Compound, Symmetry, Case, Method, Remark, Result, lab value
hexagonal CaClF, No. 194, "scandium at the calcium position (ScCa), site fraction 1/8", HSE06+D3(BJ)-ATM, -, calculated widest band gap in the vicinity of the Fermi level 5.132 eV; calculated energy separation between the highest filled and lowest empty states 1.836 eV; total spin magnetic moment of the cell 1 μ_B; largest atomic spin magnetic moment 0.547 μ_B, -
Si3Sn, P-4m2, "neutral Si-on-Sn antisite, under +1.6% of biaxial strain in the (001) plane, 32-atom cell", HSE06@PBE, -, calculated widest band gap in the vicinity of the Fermi level 0.906 eV; calculated energy separation between the highest filled and lowest empty states 0.906 eV, -
orthorhombic BN, No. 36, "neutral boron-on-nitrogen antisite defect (BN), -3% biaxial strain in the (10-10) plane, 32-atom supercell", HSE06@PBE, -, calculated widest band gap in the vicinity of the Fermi level 3.136 eV; calculated energy separation between the highest filled and lowest empty states 1.815 eV, "undoped BN (hexagonal, P63/mmc): band gap 6.4 eV (approximate)"
rhombohedral CrCuS2, No. 160, "neutral hydrogen in an interstitial position (H_i), 28-atom host supercell", HSE03, -, calculated widest band gap in the vicinity of the Fermi level 0.418 eV; calculated energy separation between the highest filled and lowest empty states 0.296 eV; total spin magnetic moment of the cell 20 μ_B; largest atomic spin magnetic moment 3.106 μ_B, "CrCuS2 (R3m): band gap 0.83 eV (nanostructure, UV-vis-NIR absorption)"
hexagonal LiO, No. 189, "chlorine at the oxygen position (ClO) (site 2 of 2), site fraction 1/18", HSE06, -, calculated widest band gap in the vicinity of the Fermi level 3.514 eV; calculated energy separation between the highest filled and lowest empty states 0.000 eV; total spin magnetic moment of the cell 1 μ_B; largest atomic spin magnetic moment 0.087 μ_B, "undoped LiO (P63/mmc): optical gap 3.0 eV (powder, 295 K, UV/Vis diffuse reflectance)"
Al2AsSb, R3m, -, LDA, -, calculated widest band gap in the vicinity of the Fermi level 0.574 eV; calculated energy separation between the highest filled and lowest empty states 0.574 eV, -
hexagonal MoS4W, No. 187, -, HSE06, -, calculated widest band gap in the vicinity of the Fermi level 1.522 eV; calculated energy separation between the highest filled and lowest empty states 1.522 eV, "MoS4W (alloy, P63/mmc): band gap 1.4 eV (photoluminescence at ambient conditions)"
WMoS3Se, R3m, -, GLLB-SC, -, calculated widest band gap in the vicinity of the Fermi level 0.988 eV; calculated energy separation between the highest filled and lowest empty states 0.988 eV, -
tetragonal Hf3O8Zr, No. 121, "neutral oxygen vacancy (VO) (next to 1 Hf and 1 Zr), 24-atom host supercell", PBEsol, -, calculated widest band gap in the vicinity of the Fermi level 2.465 eV; calculated energy separation between the highest filled and lowest empty states 0.951 eV, -
GeSiN2O, Cm, "Sb substituting for Si, 1 in 6", PBE, -, calculated widest band gap in the vicinity of the Fermi level 1.492 eV; calculated energy separation between the highest filled and lowest empty states 0.427 eV, -
monoclinic MgO6Zn5, No. 8, "iron at the zinc position (FeZn) (site 3 of 5), with 20% iron", r2SCAN, "doubtful: the moment doesn't fit the electron count, so bands are partly filled on this k-mesh", calculated widest band gap in the vicinity of the Fermi level 0.553 eV; calculated energy separation between the highest filled and lowest empty states 0.000 eV, -
wolframite InO4Ta, No. 13, -, PBEsol, -, calculated widest band gap in the vicinity of the Fermi level 3.609 eV; calculated energy separation between the highest filled and lowest empty states 3.609 eV, -
monoclinic Ge3N8SiSn2, No. 8, "neutral nitrogen vacancy (VN) (site 6 of 6), 28-atom host supercell", PBEsol, -, calculated widest band gap in the vicinity of the Fermi level 1.137 eV; calculated energy separation between the highest filled and lowest empty states 0.000 eV, -
dolomite-type MgCdC2O6, R-3, -, PBE0@PBE, -, calculated widest band gap in the vicinity of the Fermi level 6.407 eV; calculated energy separation between the highest filled and lowest empty states 6.407 eV, -
trigonal Mo2S3Se, No. 164, "neutral selenium-on-sulfur antisite defect (SeS) (site 2 of 3), 36-atom host supercell", HSE06@PBE, -, calculated widest band gap in the vicinity of the Fermi level 1.052 eV; calculated energy separation between the highest filled and lowest empty states 1.052 eV, "Mo2S3Se (alloy, P63/mmc): optical gap 1.79 eV (1 layer, photoluminescence)"
GeS, -, "neutral Ge vacancy in a sheet, 32-atom cell", PBE, -, calculated widest band gap in the vicinity of the Fermi level 1.478 eV; calculated energy separation between the highest filled and lowest empty states 0.291 eV, -
YSeH, P-6m2, "neutral Se vacancy, 24-atom cell", PBEsol, -, calculated widest band gap in the vicinity of the Fermi level 0.606 eV; calculated energy separation between the highest filled and lowest empty states 0.603 eV, -
hexagonal AlInO3, No. 194, "gallium at the aluminum position (GaAl), site fraction 1/8", PBEsol, -, calculated widest band gap in the vicinity of the Fermi level 2.167 eV; calculated energy separation between the highest filled and lowest empty states 2.167 eV, -
MgO, -, -, WC, -, calculated widest band gap in the vicinity of the Fermi level 4.781 eV; calculated energy separation between the highest filled and lowest empty states 4.781 eV, band gap 7.6 eV
rhombohedral GaN2Sc, No. 166, -, PBE, -, calculated widest band gap in the vicinity of the Fermi level 1.453 eV; calculated energy separation between the highest filled and lowest empty states 1.453 eV, -
ZrSiC2, R3m, -, PBE, -, calculated widest band gap in the vicinity of the Fermi level 1.114 eV; calculated energy separation between the highest filled and lowest empty states 1.114 eV, -
ZrO2, Pca21, "neutral O vacancy (4-fold site), 24-atom cell", HSE06@PBE, -, calculated widest band gap in the vicinity of the Fermi level 3.267 eV; calculated energy separation between the highest filled and lowest empty states 1.952 eV, undoped ZrO2 (phase not stated): band gap 5.7 eV (approximate)
trigonal Al3InN4, No. 156, -, r²SCAN+D3(BJ), -, calculated widest band gap in the vicinity of the Fermi level 1.853 eV; calculated energy separation between the highest filled and lowest empty states 1.853 eV, -
SnSi9, Cm, "neutral Si vacancy (site 8 of 9), 30-atom cell", mBJ, "doubtful: the moment doesn't fit the electron count, so bands are partly filled on this k-mesh", calculated widest band gap in the vicinity of the Fermi level 0.200 eV; calculated energy separation between the highest filled and lowest empty states 0.000 eV, -
triclinic Pb2SeTe, No. 1, "neutral lead-on-selenium antisite defect (PbSe) (site 2 of 3), 24-atom host supercell", PBE0, "doubtful: the run may have ended in a false, metastable or unconverged electronic or spin state", calculated widest band gap in the vicinity of the Fermi level 0.222 eV; calculated energy separation between the highest filled and lowest empty states 0.000 eV; total spin magnetic moment of the cell 0.000 μ_B; largest atomic spin magnetic moment 0.000 μ_B, "undoped PbSe0.5Te0.5 (alloy, Fm-3m): band gap 0.3 eV (300 K, optical gap)"
cubic GeMg2, -, "neutral germanium interstitial (Ge_i), 24-atom host supercell", r2SCAN, -, calculated widest band gap in the vicinity of the Fermi level 0.200 eV; calculated energy separation between the highest filled and lowest empty states 0.000 eV, "undoped GeMg2 (antifluorite, Fm-3m): band gap 0.54 eV (298 K, indirect)"
trigonal GaInN2, No. 156, -, r²SCAN+rVV10, -, calculated widest band gap in the vicinity of the Fermi level 0.430 eV; calculated energy separation between the highest filled and lowest empty states 0.430 eV, "In0.5Ga0.5N (alloy, wurtzite, P63mc): band gap 1.75 eV (film, 295 K, optical absorption)"
hexagonal GaInO3, No. 194, "nitrogen at the oxygen position (NO) (3-fold site), site fraction 1/18", HSE06@PBE, -, calculated widest band gap in the vicinity of the Fermi level 2.617 eV; calculated energy separation between the highest filled and lowest empty states 2.617 eV; total spin magnetic moment of the cell 1 μ_B; largest atomic spin magnetic moment 0.301 μ_B, "undoped GaInO3 (β-Ga2O3 type, C2/m): band gap 3.3 eV (approximate)"
β-N4Si3, No. 176, "neutral silicon interstitial (Si_i), 28-atom host supercell", HSE06@PBE, -, calculated widest band gap in the vicinity of the Fermi level 2.041 eV; calculated energy separation between the highest filled and lowest empty states 1.942 eV, undoped N4Si3 (amorphous): band gap 5.0 eV (approximate value)
ferroelectric LiNbO3, R3c, -, PBEsol, -, calculated widest band gap in the vicinity of the Fermi level 3.503 eV; calculated energy separation between the highest filled and lowest empty states 3.503 eV, band gap 4.0 eV (trigonal)
ilmenite-type GeO3Zn, No. 148, "neutral zinc-on-germanium antisite defect (ZnGe), 40-atom host supercell", r2SCAN, -, calculated widest band gap in the vicinity of the Fermi level 2.731 eV; calculated energy separation between the highest filled and lowest empty states 0.384 eV, -
orthorhombic CaSiSr, No. 62, -, optB86b-vdW, -, calculated widest band gap in the vicinity of the Fermi level 0.394 eV; calculated energy separation between the highest filled and lowest empty states 0.394 eV, -